First-principles data

According to DFT-PBE, thallium lead triiodide (space group Cmcm) has a mean atomic volume of 43.6 A^3/atom. As measured, TlPbI3 (Cmcm) has a volume of 40.81 Å³/atom (diffraction). At the DFT-PBEsol level, ordered Sn0.5Ge0.5Te (space group R-3m) shows a mean atomic volume of 28.3 A^3/atom. At the SevenNet-l3i5 (machine-learned potential) level, Ta2Zr3C5 (space group P-6m2) shows a mean atomic volume of 12.9 A^3/atom. According to MACE-MPA-0 (machine-learned potential), CuBiSe2 (space group R3m) has a mean atomic volume of 27.5 A^3/atom. According to DFT-PBE, delta2-molybdenum mononitride has a mean atomic volume of 10.2 A^3/atom. When MoN (P63mc) is measured, the volume is 10.01 Å³/atom (diffraction). According to PET-OMAD-S (machine-learned potential), ordered Ti1.5Zr0.5N (space group Amm2) (under an applied pressure of 15 GPa) has a mean atomic volume of 12.1 A^3/atom. According to DFT-r2SCAN, rock-salt cadmium(II) telluride (space group Fm-3m) has a mean atomic volume of 28.2 A^3/atom. Experimentally, CdTe (F-43m) has a volume of 34.01 Å³/atom (diffraction). At the MACE-MPA-0 (machine-learned potential) level, ScGaO3 (space group Cm) shows a mean atomic volume of 12.1 A^3/atom. According to Stillinger-Weber (force field), mercury(II) telluride (space group F-43m) (uniaxial strain ∥ [001]: +2.4%) has a mean atomic volume of 33.9 A^3/atom. Experimentally, unstrained HgTe (F-43m) has a volume of 33.50 Å³/atom (diffraction). At the DFT (LDA) level, LaGdB8C4 (space group I4/mmm) shows a mean atomic volume of 9.0 A^3/atom. At the CHGNet 0.3.0+D3(BJ) (machine-learned potential) level, CsKMnF4 (space group I4mm) shows a mean atomic volume of 18.4 A^3/atom. At the DFT (LDA) level, ordered Sn0.25Si0.75O2 (space group C2) (uniaxial strain ∥ [001]: +1%) shows a mean atomic volume of 14.5 A^3/atom.